Compound  Space group  Theory  Volume [Å3/atom]  lab value
PbNi(SeO3)2  Cmc21  DFT-PBE  15  volume = 14.40 Å³/atom (293 K, diffraction)
ZrGeTe  P4/nmm  optB86b-vdW  22  volume = 21.42 Å³/atom (diffraction)
SbBO3  Cc  r²SCAN+D4  13  -
Ta2ReNi2  I4/mmm  DFT-r2SCAN  14  -